{"formula": "orthorhombic CH5N3", "sg": "P2_12_12_1, orthorhombic", "xc": "r2SCAN+rVV10", "hull distance [meV/atom]": 85, "cohesive energy per atom [eV per atom]": 3.96, "ρ [g cm⁻³]": 1.34}
{"formula": "NiGe", "sg": "P6/mmm", "xc": "r2SCAN", "cell volume per atom [Å^3/atom]": 13.9, "experiment": "NiGe (Pnma): volume 13.40 Å³/atom (diffraction)"}